Simulation summary

[r2SCAN+U+rVV10] VOF4 in P21/m: magnetic moment = 0.00 μB per atom
[r2SCAN+U] Mg4NiO5 in I4/mmm: formation energy = -2.69 eV per atom
[derived from Boltzmann transport at a constant relaxation time (r2SCAN's bands fitted to HSE06's, with spin-orbit coupling), and from Boltzmann transport with scattering in proportion to the density of states (r2SCAN's bands fitted to HSE06's, with spin-orbit coupling)] BiCuTe2 in R3m, temperature: 300, bands: hse06: Seebeck coefficient without doping at 300 K on which both models agree = -66 μV/K
[r²SCAN] Be2SeS in Pna21: formation energy = -1.07 eV per atom
[Meep, on r2SCAN] Sr4YRh5Al20Si10 in P4/m: wire-grid extinction ratio at 365 nm = 35.0 dB, wire-grid transmittance at 365 nm = 65 %
[r²SCAN] Gd2AlSbO7 in Imma, (100) surface: surface energy = 1.27 J/m²
[r²SCAN] BaPbLa2Ga2O8 in P21: density = 6.85 g/cm³, energy above competing phases = 19 meV/atom
[the Boltzmann equation for a metal (r2SCAN, scaled by Ziman's formula, with PBEsol's spin-orbit correction)] NbGeSb in P4/nmm, spin-orbit: if heavy: phonon-limited resistivity at 77 K by Ziman's formula in r2SCAN, with any correction for spin-orbit coupling = 5.89 μΩ cm
[r²SCAN] Ac2PdHg in Fm-3m: bulk modulus = 57 GPa
[r²SCAN] MgAl2B2 in P-3m1, spin-orbit: if heavy: logarithmic mean energy of the phonons that couple = 28.9 meV, London penetration depth without defects in r2SCAN, with any correction for spin-orbit coupling = 39 nm, coherence length without defects in r2SCAN, with any correction for spin-orbit coupling = 188 nm, spread of the superconducting gap over the Fermi surface in r2SCAN, with any correction for spin-orbit coupling = 38 %, product of λ and the phonons' mean square energy in r2SCAN, with any correction for spin-orbit coupling = 802 meV²
[r²SCAN] LiSrYH4F2 in I4mm: theoretical band gap = 1.39 eV
[r²SCAN] Fe4CoPd in P3m1: volume = 12.4 Å³ per atom
[r2SCAN+rVV10] Na2CuSbTe4 in I-42m: magnetic moment = 0.00 μB per atom
[r²SCAN] Ti4Nb3Al(100) slab in Im-3m: surface energy = 2.06 J/m²
[HSE06] r-BN: theoretical least direct gap = 6.11 eV; vs experimental value: BN (hexagonal (h-BN), P63/mmc): smallest direct gap = 6.4 eV (film, 300 K, photocurrent spectroscopy)
[r2SCAN+U] Na4CrSbO6 in C2: magnetic moment = 0.00 μB per atom